YMn2Si2 (I4/mmm): theory against experiment

### Density
| source | value | notes |
|---|---|---|
| DFT-PBEsol | 5.601 g/cm³ | calculated |
| SCAN | 5.43 g/cm³ | calculated |
| DFT-r2SCAN | 5.36 g/cm³ | calculated |
| experiment | 5.18 g/cm³ | ThCr2Si2 type, powder, 293 K, from lattice constants, neutron diffraction |

### Lattice constant c
| source | value | notes |
|---|---|---|
| DFT-PBEsol | 10.23 Å | calculated |
| experiment | 10.501 Å | 80 K, neutron powder diffraction |
| experiment | 10.446 Å | ThCr2Si2 type, powder, X-ray diffraction |
| experiment | 10.51 Å | ThCr2Si2 type, powder, 293 K, neutron diffraction |

### Lattice constant a
| source | value | notes |
|---|---|---|
| DFT-PBEsol | 3.844 Å | calculated |
| experiment | 3.939 Å | 80 K, neutron powder diffraction |
| experiment | 3.943 Å | ThCr2Si2 type, powder, 293 K, neutron diffraction |